monoclinic GaS in C2/m
functional: DFT-HSE06
calculated Eg: 2.7 eV
experiment: GaS (P63/mmc): band gap 2.5 eV

USnTe in P4/nmm
functional: r²SCAN+rVV10
atomic volume: 28 Å^3/atom
experiment: volume 27.61 Å³/atom (diffraction)

monoclinic Rb2Ti3O7 in C2/m
functional: DFT-r2SCAN
ΔEf: -3.0 eV atom⁻¹

triclinic GaBr2O4(ClO2) in P1
functional: DFT-r2SCAN
ΔEf: -0.2 eV atom⁻¹

tetragonal BaFeO2F in P4/mmm
functional: DFT-r2SCAN
net spin moment: 0.0 μB/atom

KIO2F2 in Pca21
functional: DFT-r2SCAN
ΔEf: -1.5 eV atom⁻¹
experiment: formation enthalpy -876.6 kJ/mol, or -1.514 eV/atom (single crystal, 298 K)

rhombohedral LiBe2(BO3)F2 in R32
functional: HSE06, on the structure from r²SCAN+rVV10
HSE06 electronic dielectric constant: 1.76

tetragonal Cd2SiS4 in I-42m
functional: DFT-r2SCAN
mass density: 3.65 g cm⁻³
signed distance to the hull of all other phases (positive above): -1 meV/atom
cohesive energy (E_coh): 3.46 eV atom⁻¹

tetragonal Li2CuSi2 in I41/amd
functional: linear response in PBEsol
electron-phonon coupling constant: 0.29

monoclinic CsRb2LuF6 in P21/c
functional: DFT-r2SCAN
ΔEf: -3.5 eV atom⁻¹

ZrNiSi3 in Cmmm
functional: DFT-r2SCAN
calculated Eg: 0.0 eV

cubic Rh2S in Fm-3m
functional: DFT-PBEsol
mass density: 9.39 g cm⁻³
Fermi-level density of states: 0.79 per eV per atom

rhombohedral Ba2Ag2Te3 in R-3m
functional: r²SCAN+rVV10
calculated direct band gap: 1.74 eV

Au2ZnP5 in F-43m
functional: a learned potential, quasi-harmonic to first order, on a structure that the potential relaxed and DFT didn't
coefficient of linear thermal expansion parallel to c at 300 K (machine learning force field): 13.5 ×10⁻⁶ K⁻¹

trigonal Li3AuN4 in P-3m1
functional: DFT-PBE
ΔEf: -0.3 eV atom⁻¹

orthorhombic CaRhH3 in Cmcm
functional: DFT-r2SCAN
atomic volume: 10 Å^3/atom

CoSeI in Pmmn
functional: r²SCAN+rVV10
mass density: 6.12 g cm⁻³
signed distance to the hull of all other phases (positive above): 62 meV/atom
cohesive energy (E_coh): 3.29 eV atom⁻¹
Fermi-level density of states: 0.27 per eV per atom

rhombohedral Ti3Mo3Ge2 in R32
functional: r²SCAN+rVV10
maximum on-site magnetic moment: 0.24 μ_B
μ0M: 0.10 T
Fermi-level spin polarization magnitude: 8 %
energy advantage of parallel spin alignment over the best alternative arrangement: 11 meV per magnetic atom

β-KBiS2
functional: DFT-HSE06
atomic volume: 27 Å^3/atom
experiment: volume 27.18 Å³/atom (293 K, diffraction)

trigonal SrAlSiH in P3m1
functional: r²SCAN+rVV10
mass density: 3.15 g cm⁻³
signed distance to the hull of all other phases (positive above): -57 meV/atom
cohesive energy (E_coh): 3.75 eV atom⁻¹

orthorhombic BaCdSbAs in Imm2
functional: DFT-r2SCAN
mass density: 6.20 g cm⁻³
signed distance to the hull of all other phases (positive above): 10 meV/atom
cohesive energy (E_coh): 2.96 eV atom⁻¹

Rb2PdTe2 in Immm
functional: DFT-HSE06
calculated Eg: 1.3 eV

orthorhombic Li2FeInO4 in Amm2
functional: DFT-r2SCAN
maximum on-site magnetic moment: 3.65 μ_B
μ0M: 0.00 T
energy advantage of parallel spin alignment over the best alternative arrangement: -168 meV per magnetic atom

tetragonal BaPtSn3 in I4mm
functional: phonons alone in PBEsol, at 300 K
electron MFP at 300 K: 10.9 nm

monoclinic Na2Ca5I12 in C2/m, temperature: 300
functional: Boltzmann equation in PET-MAD, on a structure that the potential relaxed and DFT didn't
coherence (tunnelling) conductivity normalised to total κL at 300 K (BTE, MLIP force constants): 33 %
fractional four-phonon scattering rate Γ4/Γ_tot of heat-carrying phonons at 300 K from the Boltzmann transport equation (BTE) using an ML interatomic potential: 23 %
Λ50 at 300 K (phonon BTE, MLIP): 6.5 nm

monoclinic NiBi2 in C2/m
functional: DFT-r2SCAN
mass density: 10.94 g cm⁻³
signed distance to the hull of all other phases (positive above): 21 meV/atom
cohesive energy (E_coh): 3.05 eV atom⁻¹
Fermi-level density of states: 0.46 per eV per atom

rhombohedral ScInBr6 in R3
functional: DFT-HSE06
calculated Eg: 3.8 eV

tetragonal K2CdCl2F2 in I4/mmm
functional: r²SCAN, at 0 K, by one route
spontaneous polarisation: 0.0 μC cm⁻²

orthorhombic AcCuSnSe3 in Cmcm
functional: r²SCAN+rVV10
mass density: 7.05 g cm⁻³
signed distance to the hull of all other phases (positive above): 92 meV/atom
cohesive energy (E_coh): 4.40 eV atom⁻¹

trigonal LaDyO3 in P3m1
functional: PET-OMat, quasi-harmonic to first order, on a structure that the potential relaxed and DFT didn't
coefficient of linear thermal expansion parallel to c at 300 K (machine learning force field): 16.9 ×10⁻⁶ K⁻¹

cubic YbAl2 in Fd-3m
functional: isotropic Eliashberg theory in PBEsol
superconducting Tc within the isotropic approximation to Eliashberg theory: 0.0 K

orthorhombic LiYIn2 in Cmcm
functional: DFT-PBEsol
net spin moment: 0.0 μB/atom